{"formula": "Li2FeCoO4", "sg": "C2/m", "xc": "DFT (PBEsol)", "lowest optical phonon at the zone centre (negative if imaginary) [cm⁻¹]": 97.33}
{"formula": "Sb₆SSe₄Te₄", "case": "2D slab", "xc": "PBEsol0", "remark": "doubtful", "electron affinity [eV]": 4.4}
{"formula": "ZrS₂", "case": "2D slab", "xc": "HSE06 hybrid DFT", "electron affinity [eV]": 5.0}
{"formula": "BaSi₆", "sg": "Cmcm", "xc": "DFT-LDA", "formation energy [eV/atom]": -0.2}
{"formula": "Mn2PtNi5", "sg": "Pmmm", "case": "+2% uniaxial strain along [100]", "xc": "DFT (PBE)", "computed band gap [eV]": 0.0}
{"formula": "GdN", "sg": "Fm3̄m", "case": "at 8 GPa", "expt.": "GdN (Fm-3m) at ambient pressure: saturation moment per atom = 3.3 μB (0 K)", "xc": "WC", "magnetic moment [μB/atom]": 3.5}
{"formula": "MoW3S6Se2", "sg": "Cm", "case": "+1.6% uniaxial strain along [001], other dimensions held", "xc": "PBE+D3(BJ)", "mean distance to the nearest neighbour [Å]": 2.430, "shortest distance from S to its first shell of neighbours [Å]": 2.403, "longest distance from S to its first shell of neighbours [Å]": 2.427}
{"formula": "PbOs", "sg": "P2₁3", "xc": "r2SCAN meta-GGA", "remark": "without LO-TO splitting", "highest zone-center phonon [cm-1]": 177}
{"formula": "Zn₅PbSeTe₅", "sg": "P3m1", "xc": "DFT (PBEsol)", "remark": "without LO-TO splitting", "highest zone-center phonon [cm-1]": 206}
{"formula": "SnMg₂O₄", "sg": "Fd3̄m", "case": "on the lattice of Mg2GeO4", "expt.": "unstrained SnMg2O4 (alloy, Fd-3m): static permittivity = 7.6 (microwave cavity)", "xc": "DFT (PBEsol)", "static dielectric constant": 9}
{"formula": "thortveitite-type Mg₂As₂O₇", "xc": "r2SCAN meta-GGA", "lowest optical phonon at the zone centre (negative if imaginary) [cm⁻¹]": -82.72}
{"formula": "Sn₂PO₄Cl", "sg": "Ama2", "case": "-0.8% biaxial strain in the (001) plane", "xc": "DFT (PBEsol)", "longest distance from O to its first shell of neighbours [Å]": 1.567, "strain normal to the (001) plane [%]": 0.524}
{"formula": "TaZrGe₂", "sg": "Pmm2", "case": "-0.8% uniaxial strain along [010]", "xc": "DFT (PBE)", "volume [Å³/atom]": 18}
{"formula": "MnC₂N₂S₂", "case": "2D slab", "xc": "r2SCAN+rVV10", "remark": "doubtful", "density of states within about 0.2 eV of the Fermi level [states/eV per atom]": 0.095, "spin polarisation near the Fermi level [%]": -100}
{"formula": "GaS", "case": "2D slab, +1.2% biaxial strain in its plane", "xc": "DFT (PBE)", "electron affinity [eV]": 4.1}
{"formula": "Mn3NiN", "sg": "Pm-3m", "case": "+1.5% uniaxial strain along [001], other dimensions held", "xc": "DFT (PBEsol)", "magnetic moment [μB/atom]": 1.5}